Calculated properties

Formula, Space group, System, Theory, Remark, Result, experiment
ordered MoTe0.75S1.25, "Cm, No. 8", "(100) biaxial strain, ε = -1.5%", HSE06@PBE, -, calculated smallest direct gap 1.337 eV, -
InGaO2, R3m, -, rev-vdW-DF2, -, density 5.524 g/cm³; mean distance to the nearest neighbour 1.984 Å; lattice constant a 3.210 Å; lattice constant c 21.89 Å; mean distance from the In site to its 3 nearest neighbours 2.331 Å, -
InCu2LaO4, "C2/m, No. 12", -, GGA-PBE, -, shortest distance from In to its first shell of neighbours 2.196 Å; longest distance from In to its first shell of neighbours 2.289 Å, -
BaNaP6, Cm, +2.25% shear strain between [001] and [010], DFT-LDA, -, density of states within about 0.2 eV of the Fermi level 0.192 states/eV per atom, -
Al2AgCo2, "R-3m, No. 166", -, GGA-PBEsol, -, density of states within about 0.2 eV of the Fermi level 0.905 states/eV per atom; spin polarisation near the Fermi level -54.16 %; largest spin moment on one atom 1.269 μB; Drude plasma energy (mean over directions) 4.598 eV; Drude plasma energy (in the basal plane) 4.721 eV; Drude plasma energy (along c) 4.344 eV, -
NbVO4, "P-421m, No. 113", "(110) biaxial strain, ε = -2.4%", GGA-PBEsol, -, magnetic moment 0.33 μB per atom, -
PbSnMoO6, P312, -, GW (G0W0@PBE), -, calculated smallest direct gap 1.975 eV, -
Cs4MnCo3F12, C2/m, -, r2SCAN meta-GGA, -, largest spin moment on one atom 4.600 μB, -
GeBi2Sb2Te7, "P-3m1, No. 164", "(0001) biaxial strain, ε = +3%", DFT-LDA, doubtful: the gap is so narrow that the bands may be crossed or inverted, calculated band gap 0.11 eV, -
Rb2PtS2, Immm, "+3% biaxial strain in the (001) plane, other dimensions held", GGA-PBE, -, "energy relative to the unstrained cell 13.88 meV/atom; mean in-plane stress, positive in tension 2.655 GPa", -
Nb2C, R-3m, -, GGA-PBEsol, -, density 7.876 g/cm³; mean distance to the nearest neighbour 2.167 Å; lattice constant a 3.123 Å; lattice constant c 14.81 Å; mean distance from the Nb site to its 3 nearest neighbours 2.167 Å, "Nb2C (β, hexagonal): density 7.85 g/cm³ (X-ray density)"
Na3SbO4, "P-43n, No. 218", "(111) biaxial strain, ε = +2%", r2SCAN meta-GGA, -, lattice constant a 6.215 Å; density 3.531 g/cm³; mean distance to the nearest neighbour 2.059 Å; shortest distance from Sb to its first shell of neighbours 1.892 Å; longest distance from Sb to its first shell of neighbours 1.894 Å, -
CdGe3Cu2O6, "P4mm, No. 99", -, r2SCAN meta-GGA, -, calculated band gap 0.00 eV, -
HfGeSi2O8, "Pm, No. 6", "(010) biaxial strain, ε∥ = +3%, ε⊥ = 0", LAK, -, calculated band gap 2.62 eV, -
TeMoO6, Amm2, -, GGA-PBE, doubtful, density of states within about 0.2 eV of the Fermi level 0.182 states/eV per atom, -
ordered Hf0.5Zr0.5O2, "P-4m2, No. 115", -, GW (G0W0@PBE), -, calculated band gap 5.85 eV, -
ZrTi5N6, C2/m, -, GGA-PBEsol, -, lattice constant a 13.18 Å; lattice constant b 3.019 Å; lattice constant c 6.042 Å; density 5.883 g/cm³; mean distance to the nearest neighbour 2.084 Å; β of the conventional cell 103.3 °, -
greenockite (CdS), -, -, GGA-PBEsol, -, volume 24.8 Å³ per atom, volume 25.12 Å³/atom (diffraction)
PtCoRuSi6, "Imm2, No. 44", -, GGA-PBEsol, -, density 6.796 g/cm³; mean distance to the nearest neighbour 2.328 Å; lattice constant a 3.834 Å; lattice constant b 6.150 Å; lattice constant c 10.85 Å; mean distance from the Pt site to its 8 nearest neighbours 2.531 Å, -
Cd2ZnSeTe2, Imm2, -, GLLB-SC, -, calculated smallest direct gap 1.201 eV, -
PtTe, "P63mc, No. 186", -, GGA-PBEsol, -, volume 25.8 Å³ per atom, PtTe (P63/mmc): volume 19.93 Å³/atom (diffraction)
ordered Cd0.5Zn0.5Te, "Cm, No. 8", -, r2SCAN meta-GGA, -, density 5.651 g/cm³; mean distance to the nearest neighbour 2.700 Å; lattice constant a 16.57 Å; lattice constant b 4.458 Å; lattice constant c 7.767 Å; β of the conventional cell 117.5 °, -
ordered Cu3P1.5As0.5, "R-3m, No. 166", -, PET-OMAD-S (machine-learned potential), -, volume 15.4 Å³ per atom, -
VZr11O24, "Pmm2, No. 25", -, HSEsol, -, calculated band gap 2.92 eV, -
TaTiC, "Imma, No. 74", -, GGA-PBEsol, -, calculated band gap 0.00 eV, -
inverse Heusler CoMn2Sb, -, -, DFT-LDA, -, volume 12.6 Å³ per atom, -
chalcopyrite InAgS2, "I-42d, No. 122", -, HSE06 hybrid DFT, -, calculated band gap 1.37 eV, band gap 1.87 eV (300 K)
ordered GaP0.5As0.5, "P3m1, No. 156", "P3m1 configuration, 33% heteroatomic pairs", HSE06@PBE, -, calculated band gap 1.80 eV, "GaP0.5As0.5 (alloy, F-43m): band gap 2.0 eV (300 K)"
Zr2HfBa3O9, "P4/mmm, No. 123", -, MACE-MPA-0 (machine-learned potential), -, shear modulus (Hill average) 89.05 GPa; Young's modulus (Hill average) 223.7 GPa; Poisson's ratio (Hill average) 0.256; longitudinal speed of sound in a polycrystal 6.383 km/s; transverse speed of sound in a polycrystal 3.656 km/s; elastic Debye temperature 487.8 K, -
In2Ca, "P63/mmc, No. 194", "(10-10) biaxial strain, ε = +1.5%", r2SCAN meta-GGA, -, density of states within about 0.2 eV of the Fermi level 0.125 states/eV per atom, -
CoIr, "R-3m, No. 166", uniaxial [11-20] strain of +1.6%, DFT-LDA, not the ground state, volume 12.2 Å³ per atom, -
orthorhombic CaCl2, "Pnnm, No. 58", -, HSE06@PBE, -, calculated smallest direct gap 6.905 eV, "band gap 10.5 eV (single crystal, XPS and quantum yield)"